Simulation summary

[mBEEF] Sr3Pb3N2Bi2 [P-3m1], at 4 GPa: volume = 25.7 Å³/atom
[r2SCAN+D3(BJ)] rhombohedral AlGaPbBr6 (aluminum gallium lead bromide) [R3], +1% uniaxial deformation along [11-20] (remark: doubtful: the result may have an error that comes from the set-up or the analysis): electron effective mass m* = 2.00 mₑ
[PBEsol] cubic YPo [Fm-3m] (remark: without LO-TO splitting): ω_max(Γ) = 153 1/cm
[rVV10] monoclinic S2As2O9 [P21/c], pressure: 2 GPa: hole effective mass m_h* harmonically averaged over directions = 2.111 mₑ
[r²SCAN] Sc6PBi5 [C2/m]: DOS near E_F (about ±0.4 eV) = 0.212 states/eV per atom
[r²SCAN] orthorhombic Rh-Ag compound Rh5Ag [Cmmm]: theoretical VBM–CBM gap = 0.00 eV
[r²SCAN] wurtzite HgTe: isotropic shear modulus μ (Hill approximation) = 13.25 GPa, Young's modulus E in the Hill approximation = 35.76 GPa, C11 = 58.32 GPa, C12 = 33.87 GPa, C13 = 25.47 GPa, C33 = 70.91 GPa; vs measured: HgTe (F-43m): shear modulus = 14.7 GPa, Young's modulus = 39.4 GPa (290 K, Hill average from single-crystal stiffnesses)
[LDA] Ag4Al [R-3m], on the lattice of Ag4Sn: DOS near E_F (about ±0.2 eV) = 0.290 states/eV per atom
[PBEsol] cubic Mo-Rh-Pt compound Mo4RhPt [F-43m], lattice fixed to that of Cr4RhPt: DOS near E_F (about ±0.2 eV) = 0.641 states/eV per atom
[r²SCAN] tetragonal ZnO (zinc oxide) [I4/m]: volume = 14.1 Å³/atom; vs measured: ZnO (P63mc): volume = 11.80 Å³/atom (diffraction)
[WC] monoclinic RbCrI3 (rubidium chromium iodide) [C2/m], magnetic moments reversed on every other (001) plane: largest local spin magnetic moment μ_spin = 3.861 Bohr magnetons
[r²SCAN] orthorhombic Mg-Zn-Al compound Mg6ZnAl [Cmmm], ordered variant in Cmmm: DOS near E_F (about ±0.4 eV) = 0.364 states/eV per atom, total energy with respect to the P4/mmm-ordered phase = 1.287 meV/atom
[SevenNet-l3i5 (machine-learned potential)] rhombohedral Pd-Ni-Sn compound Pd2NiSn4 [R-3m]: isotropic shear modulus μ (Hill approximation) = 19.55 GPa, Young's modulus E in the Hill approximation = 54.44 GPa, C11 = 106.2 GPa, C12 = 76.12 GPa, C13 = 73.02 GPa, C33 = 102.0 GPa
[HSE06] YAu2Sn2 [P4/nmm]: volume = 23.4 Å³/atom
[PBEsol] MnIr2Sn4 [R-3m] (remark: not the ground state): E_f = -0.07 eV atom⁻¹
[PBEsol] trigonal CsGeBiBr6 [P312]: C33 = 10.63 GPa, C44 = 4.82 GPa, Poisson's ratio (Hill) = 0.357, polycrystalline P-wave velocity = 1.991 km s⁻¹, polycrystalline shear wave velocity = 0.939 km s⁻¹, Debye temperature Θ_D from the average sound velocity = 91.48 K